Formula & Space group & System & experimental value & Theory & Remark & Result \\
\hline
Li$_{5}$TaSe$_{5}$ & C2/m & - & - & DFT-PBE & - & first-shell ⟨d⟩ at the Se site 2.627 Å \\
NiAs-type MgS & P63/mmc & - & MgS (rock salt, Fm-3m): static permittivity 11 & DFT-PBEsol & - & static relative permittivity 13.6 \\
HgZnSeTe & R3m & - & - & DFT-PBE & doubtful & elastic stiffness constant C$_{44}$ 14.28 GPa; VRH Poisson's ratio 0.350; polycrystalline longitudinal sound velocity 3.030 km/s; polycrystalline shear wave velocity 1.456 km/s; Debye temperature from elastic constants 156.2 K \\
Mg$_{3}$P$_{2}$ (magnesium phosphide) & P-3m1 & - & - & PBE+D3 & - & mean electronic dielectric constant ε$_{∞}$ 9.165; n$_{∞}$ (orientational average) 3.027 \\
cubic perovskite BaNbO$_{3}$ & Pm-3m & -2% biaxial strain in the (001) plane & unstrained BaNbO3 (Pm-3m): volume 13.18 Å³/atom (diffraction) & DFT-PBEsol & - & volume per atom 13.2 Å³/atom \\
B2 AlCo & - & - & - & vdW-DF-cx & - & volume per atom 11.5 Å³/atom \\
AlBN$_{2}$ & Cm & - & - & DFT-r2SCAN & doubtful: it includes the strain energy of another functional's geometry & formation enthalpy -1.12 eV per atom \\
fcc scandium & - & - & Sc (P63/mmc): band gap 0 eV (a metal, no gap) & SCAN & - & calculated electronic band gap 0.00 eV \\
α-silicon nitride & P31c & -1.5% biaxial strain in the (0001) plane & - & DFT (LDA) & - & hole effective mass m$_{h}$* harmonically averaged over directions 1.511 m_e \\
Ge$_{2}$OF$_{2}$ & C2/m & -0.5% biaxial strain in the (001) plane & - & vdW-DF-cx & - & strain-induced change in total energy 0.088 meV/atom; average in-plane normal stress (+ tensile, − compressive) -0.197 GPa \\
CuAlW2O8 & C2/c & - & - & PET-MAD-S 1.6 (machine-learned potential) & - & volume per atom 10.4 Å³/atom \\
BaAl$_{4}$ & I4/mmm & - & - & PBE+D3(BJ) & - & volume per atom 22.9 Å³/atom \\
In$_{4}$Se$_{3}$S & R3m & -2.4% biaxial strain in the (0001) plane & - & DFT-HSE06 & - & calculated minimum direct band gap 1.247 eV \\
WSi$_{2}$ (tungsten disilicide) & Fm-3m & - & - & WC & doubtful & average electron speed at the Fermi level 4.764 10⁵ m/s \\
MgCdGa$_{2}$Al$_{2}$O$_{8}$ & Imm2 & - & - & DFT-PBEsol & - & electron effective mass 0.28 m_e \\
Fe2PtNi2 & I4mm & - & - & DFT-PBEsol & - & density ρ 11.92 g cm⁻³; nearest-neighbor distance averaged over all atoms 2.500 Å; lattice parameter a 2.590 Å; unit-cell edge length c 17.62 Å; mean bond length between the Pt site and its 12 nearest neighbours 2.621 Å \\